Simulation summary

monoclinic Mg3HfTi2N6 (space group C2/m), silicon substituting for nitrogen (site 2 of 2), 1/18 substitution; DFT-PBEsol; calculated widest DOS gap near the Fermi level EF 0.282 eV; calculated occupied-unoccupied gap 0.000 eV
ferroelectric orthorhombic zirconium dioxide, titanium substituting for zirconium, 1/16 substitution; DD-r2SCANH; calculated widest DOS gap near the Fermi level EF 5.446 eV; calculated occupied-unoccupied gap 5.446 eV [experimental value: undoped ZrO2 (P21/c): band gap 5.5 eV]
tetragonal Rb2ZnGeSe4 (space group I-42m), lithium substituting for zinc, 1/4 substitution; WC; calculated widest DOS gap near the Fermi level EF 1.858 eV; calculated occupied-unoccupied gap 0.000 eV
rhombohedral Ba2PI (space group R-3m), neutral barium-site vacancy, 28-atom host supercell; PBEsol+D3; calculated widest DOS gap near the Fermi level EF 1.196 eV; calculated occupied-unoccupied gap 0.233 eV
trigonal MgAs2O6 (space group P-31m); HSEsol; calculated widest DOS gap near the Fermi level EF 5.123 eV; calculated occupied-unoccupied gap 5.123 eV
monoclinic Hf3SnS8 (space group P2/m), lanthanum substituting for hafnium (site 1 of 2), 1/6 substitution; r2SCANh; calculated widest DOS gap near the Fermi level EF 0.865 eV; calculated occupied-unoccupied gap 0.000 eV
Ba4SeTe3 (space group Cmmm), neutral Te vacancy (site 2 of 2), 32-atom cell; r2SCAN+D3(BJ) (remark: doubtful: the moment doesn't fit the electron count, so bands are partly filled on this k-mesh); calculated widest DOS gap near the Fermi level EF 1.273 eV; calculated occupied-unoccupied gap 0.000 eV
3R-LaCuO2, germanium substituting for copper, 1/8 substitution; DFT-HSE06; calculated widest DOS gap near the Fermi level EF 1.081 eV; calculated occupied-unoccupied gap 1.081 eV; total spin magnetic moment of the cell 1 Bohr magnetons; maximum site-projected spin moment 0.085 Bohr magnetons
perovskite YGaO3 (space group Pnma), Cd substituting for Y, 1 in 8; DD-RSH-CAM; calculated widest DOS gap near the Fermi level EF 3.944 eV; calculated occupied-unoccupied gap 2.026 eV; total spin magnetic moment of the cell 1 Bohr magnetons; maximum site-projected spin moment 0.450 Bohr magnetons
scheelite-type zirconium germanate, bismuth substituting for zirconium, 1/8 substitution; DFT-HSE06; calculated widest DOS gap near the Fermi level EF 3.842 eV; calculated occupied-unoccupied gap 0.000 eV
Na2CaGeCl6 (space group R3), I substituting for Cl (site 1 of 2), 1 in 24; DFT-r2SCAN; calculated widest DOS gap near the Fermi level EF 4.090 eV; calculated occupied-unoccupied gap 4.090 eV
orthorhombic strontium stannate (space group Imma); HISS+SOC; calculated widest DOS gap near the Fermi level EF 4.826 eV; calculated occupied-unoccupied gap 4.826 eV [experimental value: SrSnO3 (orthorhombic perovskite, Pnma): band gap 4.27 eV (indirect)]
BaAl4O7 (space group C2/c), Zn substituting for Al (site 2 of 2), 1 in 8; WC; calculated widest DOS gap near the Fermi level EF 3.773 eV; calculated occupied-unoccupied gap 0.000 eV
In5NP4 (space group Cm), neutral In interstitial, 30-atom cell; DFT (LDA); calculated widest DOS gap near the Fermi level EF 0.471 eV; calculated occupied-unoccupied gap 0.000 eV
Cs2AgAuCl2Br4 (space group I4/mmm), S substituting for Cl, 1 in 8; DFT-PBEsol (remark: doubtful: the moment doesn't fit the electron count, so bands are partly filled on this k-mesh); calculated widest DOS gap near the Fermi level EF 0.251 eV; calculated occupied-unoccupied gap 0.000 eV
KNaAu2Se2 (space group Amm2); DFT-HSE06; calculated widest DOS gap near the Fermi level EF 2.517 eV; calculated occupied-unoccupied gap 2.517 eV
Pb2SeTe (space group Pm); BEEF-vdW; calculated widest DOS gap near the Fermi level EF 0.801 eV; calculated occupied-unoccupied gap 0.801 eV [experimental value: PbSe0.5Te0.5 (alloy, Fm-3m): band gap 0.3 eV (300 K, optical gap)]
monoclinic rubidium tetrachloroaurate (space group C2/c), sulfur substituting for chlorine (4-fold site), 1/24 substitution; DFT-HSE06; calculated widest DOS gap near the Fermi level EF 2.150 eV; calculated occupied-unoccupied gap 2.150 eV; total spin magnetic moment of the cell 1 Bohr magnetons; maximum site-projected spin moment 0.618 Bohr magnetons [experimental value: undoped RbAuCl4 (layered ABX4 type, monoclinic, C2/c): optical gap 2.37 eV (powder absorption spectroscopy)]
trigonal LiRhSe2 (space group P-3m1), neutral argon interstitial, 36-atom host supercell; DD-r2SCANH; calculated widest DOS gap near the Fermi level EF 0.897 eV; calculated occupied-unoccupied gap 0.897 eV
rock-salt SrO (space group Fm-3m), Bi substituting for Sr, 1 in 16; DFT-HSE06; calculated widest DOS gap near the Fermi level EF 3.969 eV; calculated occupied-unoccupied gap 0.000 eV [experimental value: undoped SrO (Fm-3m): band gap 5.77 eV]
monoclinic CaZn3F8 (space group Cm), neutral fluorine-site vacancy (site 5 of 8), 36-atom host supercell; DFT-HSE06; calculated widest DOS gap near the Fermi level EF 5.887 eV; calculated occupied-unoccupied gap 0.000 eV
orthorhombic K2PdO2 (space group Cmc21), strontium substituting for potassium (18-fold site), 1/12 substitution; DFT-r2SCAN; calculated widest DOS gap near the Fermi level EF 1.104 eV; calculated occupied-unoccupied gap 0.098 eV
rhombohedral Rb3PoH (space group R-3m), neutral hydrogen-site vacancy, 35-atom host supercell; DSH; calculated widest DOS gap near the Fermi level EF 1.763 eV; calculated occupied-unoccupied gap 1.513 eV; total spin magnetic moment of the cell 1 Bohr magnetons; maximum site-projected spin moment 0.019 Bohr magnetons
Mg2SiO4 (space group Fd-3m); evGW0@r2SCAN; calculated widest DOS gap near the Fermi level EF 8.399 eV; calculated occupied-unoccupied gap 8.399 eV [experimental value: Mg2SiO4 (forsterite, Pnma): band gap 7.8 eV]
monoclinic Ga7AlP7As (space group Cm); DFT-r2SCAN; calculated widest DOS gap near the Fermi level EF 1.768 eV; calculated occupied-unoccupied gap 1.768 eV
cubic TiMnCoSn (space group F-43m); DFT-HSE06; calculated widest DOS gap near the Fermi level EF 0.988 eV; calculated occupied-unoccupied gap 0.988 eV
monoclinic WAlO4 (space group C2/m), tantalum substituting for aluminum, 1/6 substitution; DD-RSH-CAM; calculated widest DOS gap near the Fermi level EF 2.010 eV; calculated occupied-unoccupied gap 0.249 eV
monoclinic Ga5Al3As7Sb (space group Pm); HSE03; calculated widest DOS gap near the Fermi level EF 0.949 eV; calculated occupied-unoccupied gap 0.949 eV
triclinic Ti2N2O (space group P1), neutral oxygen-site vacancy (site 1 of 3), 30-atom host supercell; r2SCANh; calculated widest DOS gap near the Fermi level EF 1.289 eV; calculated occupied-unoccupied gap 0.542 eV
Sr4SSe3 (space group P2/c), Cl substituting for Se (site 3 of 3), 1 in 12; DFT-r2SCAN; calculated widest DOS gap near the Fermi level EF 2.688 eV; calculated occupied-unoccupied gap 0.000 eV
rhombohedral Sc8In4Al4ON15 (space group R3m); vdW-DF-cx; calculated widest DOS gap near the Fermi level EF 0.940 eV; calculated occupied-unoccupied gap 0.000 eV
triclinic Ag3MnP2O8 (space group P-1), neutral phosphorus-site vacancy, 42-atom host supercell; PBE0 (remark: doubtful); calculated widest DOS gap near the Fermi level EF 2.136 eV; calculated occupied-unoccupied gap 2.136 eV; total spin magnetic moment of the cell 7 Bohr magnetons; maximum site-projected spin moment 3.355 Bohr magnetons